Computed values

With r²SCAN, we obtain for neutral V<sub>Mn</sub> (site 2 of 2) in AuMn<sub>4</sub>C<sub>2</sub>As (P-6m2) (32-atom cell, chemical potentials of the pure elements) a formation energy E<sub>f</sub> of 2.5 eV. With PBEsol, we obtain for Al<sub>Fe</sub> in NiFe<sub>2</sub>B<sub>2</sub> (P4/mbm) (1 out of 16) a substitution energy E<sub>sub</sub> of 0.3 eV. With vdW-DF-C09, we obtain for an IrCaP(110) slab (I4<sub>1</sub>md) (slab thickness = 11.7 Å) (remark: doubtful: it includes the strain energy of another functional's geometry) a specific surface energy of 1.6 J/m^2. Calculations on neutral Ca<sub>i</sub> in Ir<sub>3</sub>Ti<sub>2</sub>Ca (P4/mmm) (54-atom cell, chemical potentials of the pure elements) with rMS-RPBEl (remark: doubtful: it includes the strain energy of another functional's geometry) yield a formation energy E<sub>f</sub> of 6.6 eV. Calculations on Ta substituting for Al (next to 3 C) in Al8C3N4 (R-3m) (1 in 24) with PBEsol yield a D(E) averaged from about 0.4 eV below to about 0.4 eV above E<sub>F</sub> of 0.119 states/eV per atom. Calculations on Ti3Zn2N (P4132) with PET-MAD-S 1.6 (machine-learned potential) yield a lowest optical-branch frequency at the BZ center (negative for an imaginary mode) of 120.1 cm⁻¹. With OFR2, we obtain for W<sub>3</sub>Fe<sub>5</sub>B<sub>8</sub> (C2) a D(E) averaged from about 0.4 eV below to about 0.4 eV above E<sub>F</sub> of 0.523 states/eV per atom, a near-E<sub>F</sub> spin polarization of -17.59 % and a maximum site-projected spin moment of 1.914 μ_B. Calculations on Al<sub>Ge</sub> in ZrSrGe<sub>2</sub>O<sub>7</sub> (C2) (1 out of 6) with r2SCAN+D3(BJ) yield a computed largest energy gap near the Fermi level of 4.182 eV and a computed energy of the lowest unoccupied state relative to the highest occupied state of 0.561 eV. Calculations on neutral Sc<sub>i</sub> in InSc<sub>3</sub>O<sub>2</sub> (Pmmn) (24-atom cell, chemical potentials of the pure elements) with AM05 (remark: doubtful: it includes the strain energy of another functional's geometry) yield a formation energy E<sub>f</sub> of 3.4 eV. Calculations on Ru2Co (P-3m1) with PBEsol+DMFT yield a largest persistent d-electron local moment in the paramagnet of 0.482 μ_B, a largest equal-time local magnetic moment of any d shell of 1.579 μ_B and a mass enhancement factor of 1.494. Calculations on IrZrScMg (F-43m) with SevenNet-l3i5+D3(BJ) (machine-learned potential) yield a lowest optical-branch frequency at the BZ center (negative for an imaginary mode) of 54.77 cm⁻¹. Calculations on Cd5ZnO6 (C2/m) with HISS yield a computed E<sub>g</sub> of 2.0 eV. As measured, Cd5ZnO6 (alloy, Fm-3m) has an optical gap of 2.88 eV (film, optical absorption).